Formula  Space group  Case  Method  Remark  Result  lab value
In4SiO8  C2/m  at 12 GPa  DFT-r2SCAN  -  maximum distance from Si to its first-shell neighbors 1.682 Å; relative volume change -10.37 %  -
aluminum monoxide  P4<sub>1</sub>2<sub>1</sub>2  -  DFT (LDA)  -  direction-averaged hole mass m<sub>h</sub> (harmonic mean) 2.003 m_0  -
Mg<sub>3</sub>Sn<sub>3</sub>Se<sub>2</sub>Te<sub>4</sub>  C2/m  -  B3LYP  -  calculated E<sub>g</sub>^dir 1.301 eV  -
CsHgTlCl<sub>6</sub>  P312  -  DFT-HSE06  -  volume per atom 35.7 Å³/atom  -
Cd<sub>3</sub>LaZr<sub>2</sub>  P4/mmm  on the lattice of Mg3LaZr2  DFT-HSE06  -  N(E) within ~0.2 eV of E<sub>F</sub> 0.885 states/eV per atom  -
Al<sub>2</sub>SSe<sub>2</sub>  Cc  -  DFT-PBEsol  -  average distance from the Al site to its 4 nearest neighbors 2.375 Å  -
LiMnAu<sub>4</sub>Zn<sub>2</sub>  P4/mmm  -  PET-OMat-S (machine-learned potential)  not the ground state  elastic constant C<sub>44</sub> 51.67 GPa; Poisson's ratio (Voigt–Reuss–Hill average) 0.412; longitudinal wave speed c<sub>L</sub> in a polycrystal 3.067 km s⁻¹; aggregate shear-wave velocity V<sub>S</sub> 1.184 km s⁻¹; Debye temperature from elastic constants 158.7 K  -
CsK2Au3Sb2  R-3m  -  DFT-PBEsol  -  wavenumber of the lowest-lying optical phonon at the Brillouin zone centre (negative if imaginary) 33.84 cm^-1; energy at which optical absorption first reaches 10 per micrometre 1.461 eV; reflectance R at λ = 589 nm 44.25 %; real refractive index (589 nm) 3.819; absorption index k at 589 nm 2.044; real refractive index (193 nm) 1.271  -
CdGa<sub>2</sub>SiO<sub>6</sub>  R3  -  DFT-r2SCAN  -  volume per atom 9.9 Å³/atom  -
dihafnium nitride  I4<sub>1</sub>/amd  on the lattice of Ti2N  DFT-r2SCAN  -  N(E) within ~0.2 eV of E<sub>F</sub> 0.352 states/eV per atom  -
AlBr<sub>2</sub>I  C2/m  -  HSE06+D3  -  calculated E<sub>g</sub>^dir 4.144 eV; Hill shear modulus 8.02 GPa; Hill-averaged Young's modulus 20.36 GPa; Poisson's ratio (Voigt–Reuss–Hill average) 0.270  -
Al<sub>6</sub>Si<sub>5</sub>  R-3c  at 20 GPa  DFT-HSE06  -  volume per atom 16.1 Å³/atom  -
Au<sub>3</sub>InSb<sub>2</sub>  Cmcm  +1% uniaxial strain along [100]  WC  -  N(E) within ~0.4 eV of E<sub>F</sub> 0.377 states/eV per atom  -
Ta4AlGa  Cmmm  -  DFT-PBEsol  -  reflectance R at λ = 589 nm 53.61 %; real refractive index (589 nm) 3.654; real refractive index (193 nm) 1.752; absorption index k at 193 nm 2.493  -
BaRh<sub>2</sub>O<sub>6</sub>  P-31m  -  DFT-HSE06  doubtful: the average over energy may be far from the value at the Fermi level itself, and can even change the other way  N(E) within ~0.2 eV of E<sub>F</sub> 0.118 states/eV per atom  -
C<sub>20</sub>H<sub>10</sub>N<sub>4</sub>S<sub>2</sub>  P-1  at 2 GPa  HSE06+D3(BJ)  doubtful: the cell isn't fully relaxed  calculated E<sub>g</sub>^dir 1.365 eV  -
Si<sub>5</sub>C<sub>2</sub>Sn<sub>3</sub>  Cm  at 5 GPa  DFT-r2SCAN  -  N(E) within ~0.2 eV of E<sub>F</sub> 0.170 states/eV per atom  -
rhombohedral aluminum carbide  -  -  DFT-PBEsol  -  volume per atom 11.5 Å³/atom  volume = 11.42 Å³/atom (diffraction)
Rb2NaP  P63/mmc  -  DFT-HSE06  -  formation enthalpy -0.24 eV per atom  -
Sc<sub>4</sub>Pt<sub>3</sub>Zn  P4/mmm  -1.6% biaxial strain in the (001) plane  DFT-PBEsol  -  calculated E<sub>g</sub> 0.00 eV  -
PdNi<sub>2</sub>B  Cmcm  -1% biaxial strain in the (001) plane  DFT-r2SCAN  -  lattice parameter a 2.936 Å; lattice parameter b 8.236 Å; c lattice constant 6.774 Å; ρ<sub>calc</sub> 9.514 g/cm^3; average nearest-neighbor distance ⟨d<sub>NN</sub>⟩ 2.082 Å; shortest Pd nearest-neighbour distance 2.245 Å  -
C<sub>6</sub>H<sub>6</sub>S<sub>4</sub>  P2<sub>1</sub>  -  DFT (LDA)  doubtful  direction-averaged hole mass m<sub>h</sub> (harmonic mean) 3.685 m_0  -
Sr<sub>2</sub>CuNiO<sub>3</sub>Se  P4/nmm  -  vdW-DF-C09  -  net magnetization 0.14 μB/atom  -
Zr<sub>2</sub>PdNiCu<sub>2</sub>In<sub>2</sub>  P-4m2  -  AM05  doubtful: it includes the strain energy of another functional's geometry  formation enthalpy -0.44 eV per atom  -
MnFe<sub>3</sub>N<sub>4</sub>  Pc  -  DFT-PBEsol  -  volume per atom 9.1 Å³/atom  -
LaCu<sub>2</sub>BiO<sub>2</sub>Se<sub>2</sub>  P4mm  -  r²SCAN+SOC  -  calculated E<sub>g</sub> 0.40 eV  -
Nb<sub>5</sub>Mn  P4/mmm  -  PET-OMat-S (machine-learned potential)  -  formation enthalpy -0.01 eV per atom  -
Pb<sub>3</sub>SSe<sub>2</sub>  P-3m1  -  WC  doubtful: the gap is so narrow that the bands may be inverted  direction-averaged hole mass m<sub>h</sub> (harmonic mean) 0.113 m_0  -
YPt<sub>3</sub>B<sub>2</sub>  P6/mmm  -  MACE-MPA-0 (machine-learned potential)  -  wavenumber of the lowest-lying optical phonon at the Brillouin zone centre (negative if imaginary) -33.47 cm^-1  -
CoNiAg  P3m1  -  PBEsol+DMFT  -  largest lasting magnetic moment of any d shell in the paramagnetic regime 1.376 μ_B; maximum instantaneous local moment of a d shell 1.783 μ_B; m*/m<sub>band</sub> 3.924  -
In<sub>2</sub>Al<sub>2</sub>P<sub>3</sub>Sb  R3m  -3% biaxial strain in the (11-20) plane  DFT-r2SCAN  -  calculated E<sub>g</sub> 0.00 eV  -
BaSrRu<sub>2</sub>O<sub>6</sub>  Imm2  -0.75% uniaxial strain along [001]  DFT-HSE06  -  largest local spin magnetic moment μ<sub>spin</sub> 1.409 μ_B  -